Simulation summary

cubic TiNi2Al (Fm-3m)
functional: LDA
elastic tensor component C44: 108.4 GPa
VRH Poisson's ratio: 0.333
polycrystalline longitudinal sound velocity: 6.659 km/s
polycrystalline transverse sound velocity: 3.330 km/s
Debye temperature from elastic constants: 485.7 K
lab value: Debye temperature 411 K (Heusler)

trigonal Ga2AlP2As (P3m1)
functional: GFN1-xTB (tight binding)
elastic tensor component C44: 27.46 GPa
VRH Poisson's ratio: 0.274
empirically estimated Vickers hardness: 4.848 GPa
polycrystalline longitudinal sound velocity: 5.237 km/s
polycrystalline transverse sound velocity: 2.923 km/s
Debye temperature from elastic constants: 344.0 K

breithauptite (nickel antimonide)
functional: PET-OMAD-S (machine-learned potential)
elastic tensor component C44: 64.41 GPa
VRH Poisson's ratio: 0.298
polycrystalline longitudinal sound velocity: 4.558 km/s
polycrystalline transverse sound velocity: 2.445 km/s
Debye temperature from elastic constants: 316.9 K

cubic ScAg2Ga (Fm-3m)
functional: LDA
elastic tensor component C44: 57.15 GPa
VRH Poisson's ratio: 0.409

fluorite-type NbH2 (Fm-3m)
functional: LDA
elastic tensor component C44: 89.90 GPa
VRH Poisson's ratio: 0.318
polycrystalline longitudinal sound velocity: 6.686 km/s
polycrystalline transverse sound velocity: 3.452 km/s
Debye temperature from elastic constants: 586.3 K

B2 MgTl (Pm-3m)
functional: PBEsol
elastic tensor component C44: 9.69 GPa
VRH Poisson's ratio: 0.428
polycrystalline longitudinal sound velocity: 2.441 km/s
polycrystalline transverse sound velocity: 0.868 km/s
Debye temperature from elastic constants: 102.2 K

tetragonal TiMo5Pt2 (P-4m2)
functional: PET-OMat-S (machine-learned potential)
elastic tensor component C44: 50.71 GPa
VRH Poisson's ratio: 0.360
polycrystalline longitudinal sound velocity: 5.202 km/s
polycrystalline transverse sound velocity: 2.431 km/s
Debye temperature from elastic constants: 325.5 K

trigonal CaZn2As2 (P-3m1)
functional: PET-OMAD-S (machine-learned potential)
elastic tensor component C44: 26.87 GPa
VRH Poisson's ratio: 0.262
polycrystalline longitudinal sound velocity: 4.577 km/s
polycrystalline transverse sound velocity: 2.600 km/s
Debye temperature from elastic constants: 315.2 K

rhombohedral TaHfC2 (R-3m)
functional: PET-OMAD-S (machine-learned potential)
elastic tensor component C44: 211.1 GPa
VRH Poisson's ratio: 0.238
polycrystalline longitudinal sound velocity: 5.985 km/s
polycrystalline transverse sound velocity: 3.511 km/s
Debye temperature from elastic constants: 513.3 K

tetragonal NbRuCo2 (P4/mmm)
functional: SevenNet-l3i5 (machine-learned potential)
elastic tensor component C44: 58.46 GPa
VRH Poisson's ratio: 0.414
polycrystalline longitudinal sound velocity: 5.218 km/s
polycrystalline transverse sound velocity: 1.994 km/s
Debye temperature from elastic constants: 284.6 K

tetragonal ordered Ge0.75Si0.25 (P-4m2), uniaxial [001] strain of +3%
functional: PBEsol
elastic tensor component C44: 61.68 GPa
ΔE vs. the undeformed cell: 6.223 meV atom⁻¹
axial stress under uniaxial loading (tensile positive): 3.097 GPa
VRH Poisson's ratio: 0.201
polycrystalline longitudinal sound velocity: 5.520 km/s
polycrystalline transverse sound velocity: 3.378 km/s

delafossite copper indium oxide (R-3m)
functional: PET-OMAD-S (machine-learned potential)
elastic tensor component C44: 13.15 GPa
VRH Poisson's ratio: 0.385
polycrystalline longitudinal sound velocity: 5.246 km/s
polycrystalline transverse sound velocity: 2.268 km/s
Debye temperature from elastic constants: 319.2 K

β-cobalt aluminide, at 3 gigapascals
functional: PBEsol
elastic tensor component C44: 161.4 GPa
VRH Poisson's ratio: 0.249
polycrystalline longitudinal sound velocity: 7.620 km/s
polycrystalline transverse sound velocity: 4.405 km/s
Debye temperature from elastic constants: 653.3 K
lab value: CoAl (Pm-3m) at ambient pressure: Debye temperature 630 K (calorimetric, adiabatic low-temperature calorimetry)

tetragonal LuRu2Si2 (I4/mmm)
functional: PET-OMAD-S (machine-learned potential)
elastic tensor component C44: 53.97 GPa
VRH Poisson's ratio: 0.320
polycrystalline longitudinal sound velocity: 5.204 km/s
polycrystalline transverse sound velocity: 2.679 km/s
Debye temperature from elastic constants: 355.6 K

tetragonal HfRuPdSi2 (I-4m2)
functional: PET-OMat-S (machine-learned potential)
elastic tensor component C44: 73.88 GPa
VRH Poisson's ratio: 0.299
polycrystalline longitudinal sound velocity: 5.565 km/s
polycrystalline transverse sound velocity: 2.978 km/s
Debye temperature from elastic constants: 396.6 K

B1 barium sulphide
functional: PBEsol
elastic tensor component C44: 18.48 GPa
VRH Poisson's ratio: 0.261
polycrystalline longitudinal sound velocity: 4.308 km/s
polycrystalline transverse sound velocity: 2.451 km/s
Debye temperature from elastic constants: 255.8 K